Task: estimate the PET-OMat-S (machine-learned potential) result for NiZnSn₂ (space group No. 164).
Answer: bulk modulus K 74 GPa

In the lab, MoO3 (Pnma) shows an electron affinity of 6.4 eV.
Q: What does PBE give for a 2D sheet of molybdite (molybdic oxide) (1L)?
A: The E_vac − E_CBM is 6.77 eV.

Task: estimate the PBE result for the (110) surface of SnPtS4 (space group Imma) (10.2 Å film) (remark: doubtful: it includes the strain energy of another functional's geometry).
Answer: surface energy γ 0.55 J/m2

Q: What does SevenNet-l3i5 (machine-learned potential) give for YSc₃GaN₅ (space group No. 1)?
A: The volume is 12.0 Å3/atom.

Q: What does HSE06@PBE give for Si₂GeN₄ (space group No. 11)?
A: The calculated Eg^dir is 5.595 eV.

Task: estimate the PBE0@PBE result for the (11-20) surface of LiInO2 (space group R-3m) (7.9 Å film).
Answer: calculated Eg^dir 3.777 eV

When SiO2 (amorphous) is measured, the ionisation energy is 9.4 eV.
Task: estimate the PBE+D3(BJ) result for the (0001) surface of alpha-quartz SiO2 (space group P3221) (9.2 Å film).
Answer: E_vac − E_VBM 8.39 eV

Q: What does PBE0@PBE give for α-quartz beryllium difluoride (space group No. 152)?
A: The calculated bandgap energy is 11.65 eV.

Measurements on KCl (Fm-3m) find an ionisation energy of 8.72 eV (photoelectric threshold).
Q: What does r2SCAN give for the (001) surface of rock-salt KCl (space group Fm-3m) (9.4 Å film)?
A: The E_vac − E_VBM is 6.53 eV.

Q: What does LDA give for α-quartz germanium oxide(0001) (space group No. 154) (film thickness 9.5 Å)?
A: The E_vac − E_VBM is 8.56 eV.

Q: What does WC give for CoAg (space group No. 166)?
A: The density of electronic states g(E) within roughly 0.4 eV on either side of the Fermi level is 1.118 states/eV per atom, the spin polarization near the Fermi level is -72.03 % and the maximum spin magnetic moment on a single atom is 1.718 μ_B.

Q: What does vdW-DF-cx give for the (111) surface plane of Li₂O (dilithium oxide) (space group No. 225) (film thickness 13.4 Å)?
A: The E_vac − E_VBM is 3.80 eV.

Q: What does PBE give for InGaP₂ (space group No. 156)?
A: The volume is 23.6 Å3/atom.

Task: estimate the PBEsol result for Ge₂ZrTiO₆ (space group No. 107).
Answer: formation energy per atom -2.27 eV per atom

Q: What does r2SCAN give for Hf₂NiPtGe₂ (space group No. 115)?
A: The CBM effective mass is 0.60 m_0.

Q: What does PBEsol give for a neutral vacancy on the oxygen sublattice (VO) (next to 1 Fe and 1 Nb) in Ba₂FeNbO₆ (barium ferroniobate) (space group No. 123) (30-atom simulation cell, with respect to the elemental phases) (remark: not the ground state)?
A: The defect formation enthalpy ΔHf is 3.99 eV.

Task: estimate the PBE+D3(BJ) result for a 2D sheet of HfTe₂ (hafnium(IV) telluride) (space group No. 164) (1L).
Answer: formation energy per atom -0.68 eV per atom

Q: What does PBE0@PBE give for the (001) surface plane of InNbO₄ (indium orthoniobate) (space group No. 13) (film thickness 5.2 Å)?
A: The calculated Eg^dir is 5.232 eV.

Q: What does PBE give for TiNiSi2 (space group Pmn21)?
A: The formation energy per atom is -0.55 eV per atom.

Q: What does PBEsol give for Ag₂Cu₃Se₄ (space group No. 215)?
A: The lattice parameter a is 5.740 Å.

Task: estimate the PBEsol result for aluminum substituting for silicon (AlSi) in TiSiC₂ (space group No. 160) (1/7 substitution).
Answer: calculated widest gap in the density of states around EF 1.287 eV and calculated occupied-unoccupied gap 0.000 eV

Task: estimate the PBEsol result for TiLi (space group No. 129).
Answer: density of electronic states g(E) within roughly 0.4 eV on either side of the Fermi level 0.762 states/eV per atom

In the lab, SrSi2 (I41/amd) shows a formation enthalpy of -120.9 kJ/mol (298 K, Knudsen effusion mass spectrometry and weight loss).
Task: estimate the r2SCAN result for beta-SrSi2 (space group I41/amd) (remark: doubtful: it includes the strain energy of another functional's geometry).
Answer: formation energy per atom -0.41 eV per atom

Q: What does r2SCAN give for nitrogen substituting for oxygen (NO) (site 3 of 6) in MgZn₂O₃ (space group No. 156) (16.7% N-doped)?
A: The total magnetic moment per cell is 1 μ_B and the maximum spin magnetic moment on a single atom is 0.737 μ_B.

Q: What does PBEsol give for AgIn(112̄0) (space group No. 187) (film thickness 9.5 Å)?
A: The mean nearest-neighbour (NN) spacing is 2.807 Å, the geometric slab thickness excluding atomic radii is 8.340 Å and the minimum interatomic distance is 2.766 Å.

Task: estimate the LDA result for NiAs-type nickel bismuthide(101̄0) (film thickness 10.7 Å) (remark: doubtful: it includes the strain energy of another functional's geometry).
Answer: surface energy γ 0.95 J/m2

Task: estimate the PBE result for a neutral vacancy on the strontium sublattice (VSr) in SrAu₅ (space group No. 191) (54-atom supercell, Au-rich conditions).
Answer: defect formation enthalpy ΔHf 0.21 eV

Task: estimate the PBE result for orthorhombic zinc germanium dinitride(100) (space group No. 33) (film thickness 8.3 Å).
Answer: mean nearest-neighbour (NN) spacing 1.860 Å, geometric slab thickness excluding atomic radii 6.708 Å and minimum interatomic distance 1.785 Å

Task: estimate the PET-OMat-S (machine-learned potential) result for In₅AlP₆ (space group No. 25).
Answer: formation energy per atom -0.29 eV per atom

Task: estimate the PBE+D3(BJ) result for bromine substituting for sulfur (BrS) (site 1 of 4) in MoSSe (space group No. 8) (12.5% Br-doped) (remark: doubtful).
Answer: total magnetic moment per cell 0.239 μ_B and maximum spin magnetic moment on a single atom 0.068 μ_B

Q: What does HSE06@PBE give for a neutral native germanium interstitial (Geᵢ) in GeSi₅N₈ (space group No. 6) (28-site supercell)?
A: The calculated widest gap in the density of states around EF is 3.257 eV and the calculated occupied-unoccupied gap is 0.537 eV.

Task: estimate the PBE result for MgCuO₃(0001) (space group No. 148) (film thickness 18.2 Å).
Answer: maximum spin magnetic moment on a single atom 0.586 μ_B